Simulation summary

Task: estimate the HSE06 result for the (010) surface of Sc2CoAs in Amm2 (10.7 Å film).
Answer: density of states within about 0.2 eV of the Fermi energy 0.244 states/eV per atom, electron spin polarization in an energy window around E_F -63.91 % and maximum site-projected spin moment 2.015 μB

Task: estimate the HISS result for the (110) surface of RuZn4 in I4/m (8.8 Å film).
Answer: density of states within about 0.2 eV of the Fermi energy 0.161 states/eV per atom

Task: estimate the PBEsol result for the (10-11) surface plane of ordered W0.5Mo0.5Ru3 in P-3m1 (8.3 Å film).
Answer: density of states within about 0.2 eV of the Fermi energy 1.103 states/eV per atom

Task: estimate the HISS result for the (110) surface of ZrPdIn2 in P4/mmm (6.8 Å film) (remark: doubtful).
Answer: density of states within about 0.2 eV of the Fermi energy 0.534 states/eV per atom

Q: What does HSE06 give for CaGa4 in C2/m?
A: The density of states within about 0.2 eV of the Fermi energy is 0.133 states/eV per atom.

Task: estimate the MS0 result for the (100) surface plane of LaNbPO in P4/nmm (6.0 Å film).
Answer: density of states within about 0.2 eV of the Fermi energy 0.673 states/eV per atom

Q: What does r2SCAN give for the (100) surface of HfNiSi3 in Cmmm (3.9 Å film)?
A: The density of states within about 0.2 eV of the Fermi energy is 0.426 states/eV per atom.

Q: What does r2SCAN+rVV10+SOC give for the (110) surface plane of Hf2RhZn in P4/mmm (9.3 Å film)?
A: The density of states within about 0.2 eV of the Fermi energy is 0.710 states/eV per atom.

Q: What does AM05 give for the (111) surface of PtCu3 in Pm-3m (6.4 Å film) (remark: doubtful)?
A: The density of states within about 0.2 eV of the Fermi energy is 0.319 states/eV per atom.

Task: estimate the HISS result for the (100) surface plane of ZrRhCuSi2 in I-4m2 (3.7 Å film).
Answer: density of states within about 0.2 eV of the Fermi energy 0.410 states/eV per atom

Q: What does PBEsol give for UCuPO in P4/nmm?
A: The density of states within about 0.2 eV of the Fermi energy is 1.227 states/eV per atom, the electron spin polarization in an energy window around E_F is 92.21 % and the maximum site-projected spin moment is 1.523 μB.
As measured, it has an ordered moment of 2.42 μB (for U, 2 K, neutron powder diffraction).

Q: What does PBEsol give for the (100) surface plane of Y2ScIn2 in P4/mbm (3.9 Å film)?
A: The density of states within about 0.2 eV of the Fermi energy is 2.017 states/eV per atom.